A neutral Ni monovacancy in monoclinic NiPd₃Si₄ [C2/m, no. 12] was studied in r2SCAN, where its change of the net moment by a vacancy equals 0.00 μB.
Within r2SCAN, orthorhombic TaWCoNiB₂ (001) [Pmn2₁, no. 31] (spin-paired calculation) is found to have a surface energy of 3.60 J/m².
orthorhombic CdZn(NH₂)F₃ (110) [Cmc2₁, no. 36] was studied in r2SCAN, where its surface energy equals 0.38 J/m².
chalcopyrite BeGeN₂ was studied in HSE06, where its calculated band gap equals 4.46 eV. In the lab, BeGeN2 (Pmc21) shows a band gap of 4.9 eV (powder, diffuse reflectance).
Within G0W0 from r2SCAN (with r2SCAN's spin-orbit coupling added), tetragonal KBeSb [P4/nmm, no. 129] is found to have a calculated least direct gap by G0W0 with spin-orbit coupling of 0.76 eV and a calculated excess of the least direct gap over the band gap by G0W0 with spin-orbit coupling of 0.05 eV.
Within r2SCAN, the (201) surface of Y2MgNSe2F [P-1] is found to have an adsorption energy of whole H2 in r2SCAN of -0.16 eV.
tetragonal Rh₄PtCu₄Zn₇Ge₂ [P4/mmm, no. 123] was studied in r2SCAN, where its bulk modulus equals 166 GPa.
Ga3BSe6 [P31m] was studied in G0W0 with spin-orbit coupling, where its calculated band gap equals 1.69 eV.
The (010) surface of Li2PbO2 [P-1] was studied in r2SCAN, where its ionization energy equals 4.86 eV.
trigonal YAlTeS₂ [P3̄m1, no. 164] was studied in HSE06+D3, where its calculated band gap equals 2.56 eV.
orthorhombic NiVO₄ [Cmcm, no. 63] was studied in r2SCAN+U, where its density equals 4.31 g/cm³.
Within r2SCAN, orthorhombic Nb₅Ge₃B [Pnma, no. 62] is found to have a density of 8.15 g/cm³, an energy above competing phases of 152 meV/atom, a cohesive energy of 6.03 eV/atom and a states at Fermi level of 0.40 per eV per atom.
Within r2SCAN, rhombohedral CaMg₄O₅ [R3̄m, no. 166] is found to have a formation energy of -2.96 eV per atom.
Within r2SCAN, orthorhombic CaAl₂ThO₆ [Pmma, no. 51] is found to have a depth of the self-trapped hole's level of 1.25 eV and a hole self-trapping energy of 0.39 eV.
Within r2SCAN+rVV10, rhombohedral Ca₇Mg₂Sb₂Te₆ (011̄2) [R3̄m, no. 166] (remark: may be polar) is found to have a surface energy of 0.49 J/m².
CuAlTe2 [Pna21] was studied in r2SCAN+rVV10, where its calculated band gap equals 1.58 eV. In the lab, CuAlTe2 (I-42d) shows a band gap of 2.06 eV.